DFT (r2SCAN) predicts that GeRuO3 [P-3m1] has a ΔEf of -1.23 eV atom⁻¹.

DFT (r2SCAN) gives BeB₉O₁₃(OH)₃ [P1] a ΔEf of -2.31 eV atom⁻¹.

r2SCAN+U gives CsVF₃ [P6₃/mmc] a ΔEf of -3.05 eV atom⁻¹.

DFT (r2SCAN) gives InSi₆ [P-3m1] a ΔEf of 0.01 eV atom⁻¹.

DFT (r2SCAN) predicts that Sr₃PdZn₂Sb₄ [Cm] (no spin) has a ΔEf of -0.81 eV atom⁻¹.

DFT (r2SCAN) gives Cr₅B [Pmmm] a ΔEf of -0.09 eV atom⁻¹.

Experiment gives NiIn (P6/mmm) a formation enthalpy of -47.35 kJ/mol, or -0.2454 eV/atom (298.15 K, experimental value quoted from Schmid). DFT (r2SCAN) predicts that δ-NiIn [Pm-3m] has a ΔEf of -0.12 eV atom⁻¹.

DFT (r2SCAN) predicts that Sc₂Be₂C₂S [P6₃/mmc] has a ΔEf of -0.98 eV atom⁻¹.